Calculated properties

In4S5Br, freestanding sheet, dopants on nearby sites / DFT (PBEsol) (remark: doubtful) / electron affinity χ: 4.54 eV
Sr-Ni compound Sr2Ni3 (Immm) / BLYP / E_form: -0.15 eV/atom
Y-Sc compound YSc4 (I4/mmm), (110) slab, slab thickness = 9.3 Å / rMS-RPBEl / electronic density of states near the Fermi level (within about 0.2 eV): 2.424 states/eV per atom
Th4PNAs2O2 (Pm) / DFT (PBEsol) / volume: 21.1 A^3/atom
BaGeAs2O8 (C2/m), neutral O vacancy (site 1 of 3), cell size N_atoms = 36 / hybrid DFT (HSE06) / mean radial displacement of the defect's first coordination shell (positive outward): -0.045 Å / maximum atomic displacement in the host lattice: 0.231 Å
Ba2ZnO3 (barium zinc oxide) (C2/c), Na substitutional on Ba (site 2 of 2), 1 out of 8 / DFT (r2SCAN) / total magnetization of the cell: 1 μB / max. atomic spin moment m_s: 0.153 μB
Cr-Ir compound CrIr5 (P4/mmm), (110) slab, slab thickness = 7.6 Å / DFT (PBEsol) / workfunction: 5.46 eV
ZnAlSbTe(11-20) slab (R3m), slab thickness = 4.3 Å / HSE12 (remark: doubtful: it includes the strain energy of another functional's geometry) / surface energy γ: 0.38 J/m²
K2ScInO4 (potassium scandium indium oxide) (P2/m), N substitutional on O (next to 2 In and 1 Sc), 1 out of 16 / r²SCAN0 / calculated largest eigenvalue gap in the neighborhood of the Fermi level: 3.574 eV / calculated gap between the highest occupied and lowest unoccupied levels: 3.574 eV / total magnetization of the cell: 1 μB / max. atomic spin moment m_s: 0.585 μB
ordered Na0.5Li0.5SnBr3 (R3), Al substitutional on Sn (site 1 of 2), 1 out of 6 / PBEsol+D3 / calculated gap between the highest occupied and lowest unoccupied levels: 0.960 eV
InSbTe4 (C2/m) / DFT (r2SCAN) / electronic density of states near the Fermi level (within about 0.2 eV): 0.532 states/eV per atom
vacancy-ordered double perovskite Cs2HfBr6(111) slab (Fm-3m), slab thickness = 18.7 Å / HSE12s / electron affinity χ: 2.54 eV
CsCo2P2 (cesium cobalt phosphide) (I4/mmm), (101) slab, slab thickness = 14.1 Å / optPBE-vdW / electronic density of states near the Fermi level (within about 0.2 eV): 0.425 states/eV per atom / spin polarization near E_F: -5.21 % / max. atomic spin moment m_s: 0.547 μB
Ti-Nb compound TiNb (I4/mmm) / MS-PBEl / electronic density of states near the Fermi level (within about 0.4 eV): 1.638 states/eV per atom
Au-Cu-In compound Au2CuIn (I4/mmm) / PET-OMAD-S (machine-learned potential) / c44: 26.40 GPa / ν_VRH: 0.457 / aggregate compressional wave velocity V_P: 3.093 km s⁻¹ / polycrystalline transverse sound velocity: 0.873 km s⁻¹ / Θ_D (elastic): 116.3 K
GdTiO3 (gadolinium titanium oxide) (Pnma), (100) slab, slab thickness = 11.2 Å / MACE-MPA-0 (machine-learned potential) / surface energy γ: 1.05 J/m²
dreyerite (BiVO4), Si substitutional on Bi, 1 out of 6 / DFT (r2SCAN) / lattice constant a: 7.340 Å / length of lattice vector c: 6.339 Å / relative change in volume per atom: -1.367 %
BiIn2Sb3Te9 (Cm), sheet, 2 layers / HSE06+D3 / ionization potential (IP): 5.19 eV
MgCoGe (magnesium cobalt germanide) (P4/nmm), Ir substitutional on Co, 1 out of 8 / hybrid DFT (HSE06) / substitution energy: -1.23 eV
Ta3O7F (Cmmm) / hybrid DFT (HSE06) / lattice constant a: 6.435 Å / b: 10.71 Å / length of lattice vector c: 3.834 Å / mass density: 8.471 g cm⁻³ / average nearest-neighbor distance ⟨d_NN⟩: 1.965 Å / min. internuclear distance: 1.917 Å [lab value: a = 6.478, b = 10.496, c = 3.907 Å (on the paper's own axes)]
Sb3AsS6 (Pmc2_1), freestanding sheet, 1-layer / vdW-DF2 (remark: doubtful) / electron affinity χ: 5.09 eV
ordered Mg0.5Zn0.5Rh2Ga (P4/mmm) / optPBE-vdW / calculated energy band gap: 0.00 eV
Ga8S8TeSe3 (Pmm2) / hybrid DFT (HSE06) / volume: 25.4 A^3/atom
Sc8Ge3BiTe4 (R-3m), Al substitutional on Ge, 1 out of 6 / PET-OMAD-S (machine-learned potential) / substitution energy: 2.26 eV
MgCu2In2S5 (Cm) / DFT (PBEsol) / volume: 21.2 A^3/atom
Y2PTe (Cmcm) / DFT (r2SCAN) / electronic density of states near the Fermi level (within about 0.4 eV): 0.381 states/eV per atom
Y5Au2Sb (I4/mcm), neutral Sb vacancy, 32-atom cell / SCAN+rVV10 / electronic density of states near the Fermi level (within about 0.4 eV): 0.800 states/eV per atom
Ca-Ag-Zn compound Ca2Ag5Zn2 (P4/mmm), Ga substitutional on Zn, 1 out of 8 / r²SCAN+SOC / electronic density of states near the Fermi level (within about 0.4 eV): 0.365 states/eV per atom
ordered Hf0.5Ti0.5N (Pmmn) / DFT (PBEsol) / electronic density of states near the Fermi level (within about 0.2 eV): 0.348 states/eV per atom
ZrTiSe4 (C2/m), sheet, 2 layers / mBEEF / calculated direct gap E_g,dir: 0.263 eV
Fe3CoSi4 (R3), neutral C interstitial, 32-atom cell, from the pure elements / SevenNet-l3i5 (machine-learned potential) / defect formation energy: 2.41 eV
RbAgS3 (rubidium silver sulfide) (C2/c), (001) slab, slab thickness = 7.0 Å / DFT (r2SCAN) / ionization potential (IP): 4.76 eV